First-principles data

[DFT-r2SCAN] CoRuIrMgC [No. 25], 4 + 4 superlattice: cell volume per atom = 12.3 Å³/atom
[DFT-PBEsol] Cr2NiB2 [Immm]: cell volume per atom = 8.6 Å³/atom
[SevenNet-0 (machine-learned potential)] ordered Ta0.5Nb0.5N [No. 25], 2 + 2 superlattice: cell volume per atom = 11.7 Å³/atom
[DFT-HSE06] GaAlIr2Fe2Ti2 [No. 115], 1 + 1 superlattice: cell volume per atom = 13.1 Å³/atom
[DFT-PBEsol] A15 Ta3Ge: cell volume per atom = 16.8 Å³/atom
[MACE-MPA-0 (machine-learned potential)] GaZnRu2Cr [No. 123], 1 + 1 superlattice: cell volume per atom = 13.7 Å³/atom
[DFT-PBEsol] SnPb3Se4 [No. 12]: cell volume per atom = 27.9 Å³/atom
[DFT-r2SCAN] Zr4CoRh [P4/nmm], 2 + 2 superlattice: cell volume per atom = 19.0 Å³/atom
[DFT-PBEsol] InScTeSe [No. 6], 2 + 2 superlattice: cell volume per atom = 29.2 Å³/atom
[DFT-HSE06] Mg2CaSb2 [No. 139]: cell volume per atom = 28.0 Å³/atom; vs measured: Mg2CaSb2 (P-3m1): volume = 28.51 Å³/atom (diffraction)
[OFR2] Mo2C [P-3m1]: cell volume per atom = 12.4 Å³/atom
[DFT-PBEsol] Ca2GeSiN4 [No. 82]: cell volume per atom = 12.5 Å³/atom
[DFT-HSE06] Ti6MoFe [Pm-3]: cell volume per atom = 15.3 Å³/atom
[DFT-r2SCAN] TaWRu4In2 [P-3m1], 3 + 3 superlattice: cell volume per atom = 15.7 Å³/atom
[DFT-PBEsol] PtFe3 [No. 59] (remark: doubtful): cell volume per atom = 11.8 Å³/atom; vs measured: PtFe3 (Pm-3m): volume = 14.49 Å³/atom (diffraction)
[DFT-PBEsol] Fe3MnZr2Hf2 [No. 123], 4 + 4 superlattice: cell volume per atom = 15.1 Å³/atom
[DFT-r2SCAN] MgCaRb2Sb2 [No. 115]: cell volume per atom = 37.5 Å³/atom
[DFT-r2SCAN] alpha-cristobalite SiO2: cell volume per atom = 14.4 Å³/atom; vs measured: volume = 14.40 Å³/atom (338 K, diffraction)
[DFT-r2SCAN] Cd2Hg2SeTe3 [P3m1], 4 + 4 superlattice: cell volume per atom = 33.9 Å³/atom
[SevenNet-0 (machine-learned potential)] PdCuTe2Se2 [P2/m], 3 + 3 superlattice: cell volume per atom = 22.6 Å³/atom
[PET-OMat-S (machine-learned potential)] Zr4Co4NiPd [Pmmm], 1 + 1 superlattice: cell volume per atom = 15.6 Å³/atom
[DFT-HSE06] MoAsP [No. 29], 2 + 2 superlattice: cell volume per atom = 15.5 Å³/atom
[r2SCAN+D3(BJ)] chalcopyrite GaCuSe2: cell volume per atom = 21.6 Å³/atom; vs measured: volume = 21.76 Å³/atom (293 K, diffraction)
[DFT-r2SCAN] TlKS [Pnma]: cell volume per atom = 30.5 Å³/atom